Computed values

cubic Li₃Sb, sheared by +1.8% between the [001] and [110] axes / DFT-PBEsol (remark: doubtful: differences from other cells or methods may come from unequal k-meshes, smearings or other settings) / electron band mass 0.36 mₑ
wurtzite GaN in P6₃mc / DFT-PBE / cell volume per atom 12.2 Å³/atom; vs lab value: volume = 11.52 Å³/atom (diffraction)
KLaTe2 in R-3m / DFT-PBEsol (remark: without LO-TO splitting) / highest Γ-point phonon frequency 146 cm-1
NiOsAl₂ in P4/mmm / DFT (LDA) / DOS near EF (about ±0.4 eV) 0.279 states/eV per atom
NaAu in Fd3̄m / DFT-PBEsol / calculated band-gap energy 0.00 eV
Zn2STe in P3m1 / SCAN / cell volume per atom 23.7 Å³/atom
Si₂GeC in P4̄m2 / DFT-PBEsol / density ρ 3.918 g/cm3 / nearest-neighbor distance averaged over all atoms 2.062 Å / mean separation ⟨d⟩ between carbon and its 4 closest neighbors 1.979 Å / mean separation ⟨d⟩ between germanium and its 4 closest neighbors 2.311 Å
TiAgAl₂ in P3m1 / PET-MAD-S 1.6 (machine-learned potential) / formation energy from the elements -0.04 eV atom⁻¹
cubic BAs in F4̄3m, under uniaxial strain of -2.25% in the [110] direction, other dimensions fixed / GFN1-xTB (tight binding) / ΔE vs. the undeformed cell 7.443 meV per atom / uniaxial stress σ (positive in tension) -8.363 GPa
zinc-blende ZnTe, at 2 GPa / PBE+U / directionally averaged hole effective mass (harmonic mean) 0.215 mₑ; vs lab value: ZnTe (zinc blende, F-43m) at ambient pressure: hole mass = 0.6 m_e (single value)
TaNbC in P3m1, 1 + 1 superlattice / PET-OMat-S (machine-learned potential) / polycrystalline shear modulus in the Voigt-Reuss-Hill approximation 100.6 GPa / aggregate Young's modulus Y (VRH) 261.9 GPa / highest phonon frequency at q = 0 for the cell used in the calculation 628.3 cm-1 / VRH Poisson's ratio 0.301 / isotropic aggregate VP 5.624 km s⁻¹ / shear sound speed (polycrystalline) 2.998 km s⁻¹
bcc Na, (110)-plane biaxial strain: +0.5% / DFT-PBEsol / electron-phonon coupling constant λ 0.184 / mean free path of electrons at 300 K 38.26 nm; vs lab value: unstrained Na (Im-3m): electron–phonon coupling constant = 0.16 (empirical, from tunnelling, Tc and specific heat)
AlBNSb in R3m / DFT-PBEsol (remark: without LO-TO splitting) / highest Γ-point phonon frequency 813 cm-1
Na₂LiSb in P6₃mc / BLYP+D3(BJ) / directionally averaged hole effective mass (harmonic mean) 0.325 mₑ / mixing enthalpy with respect to P63/mmc Na₃Sb and P63/mmc Li₃Sb 54.40 meV per atom
tetragonal LaC₂ in I4/mmm / DFT-PBEsol / DOS near EF (about ±0.2 eV) 0.335 states/eV per atom / mean magnitude of the group velocity on the Fermi surface 7.360 10⁵ m/s / ħω_p (directional average) 5.785 eV / basal-plane Drude plasma energy ħω_p 5.363 eV / intraband plasma frequency ωp (E ∥ c) 6.547 eV / directionally averaged resistivity–mean free path product 12.18 10⁻¹⁶ Ω m²
AlB2-type MgB2 in P6/mmm, at 5 GPa / PET-OMat-S (machine-learned potential) / cell volume per atom 9.3 Å³/atom; vs lab value: MgB2 (P6/mmm) at ambient pressure: volume = 9.68 Å³/atom (diffraction)
ScInN2 in R-3m, -1.2% biaxial strain in the (10-10) plane / MACE-MPA-0 (machine-learned potential) / ΔE vs. the undeformed cell 3.582 meV per atom / direction-averaged in-plane stress σip (positive for tension) -4.051 GPa
D022 NbAl₃ in I4/mmm / MACE-MPA-0 (machine-learned potential) / cell volume per atom 15.5 Å³/atom
C in Fd-3m, +1.6% biaxial strain in the (001) plane, other dimensions held / DFT-PBEsol / direction-averaged in-plane stress σip (positive for tension) 18.15 GPa
zinc-blende CdS in F-43m, -2.25% biaxial strain in the (111) plane / HSE06@PBE / calculated band-gap energy 2.00 eV; vs lab value: unstrained CdS (sphalerite, F-43m): band gap = 2.42 eV (298 K)
GaAlP2 in P3m1 / DFT-PBEsol (remark: without LO-TO splitting) / highest Γ-point phonon frequency 436 cm-1
ordered Sc₀.₂₅Ga₀.₅Al₀.₂₅N in P4̄2m / PBE+SOC / directionally averaged hole effective mass (harmonic mean) 1.649 mₑ
MgZnSSe in Pmm2 / PW91 / directionally averaged hole effective mass (harmonic mean) 0.440 mₑ
ordered In₀.₂₅Ga₀.₅Al₀.₂₅As in P4̄m2, constrained to the InGa₂AlP₄ lattice / DFT (LDA) / calculated minimum direct energy gap 0.979 eV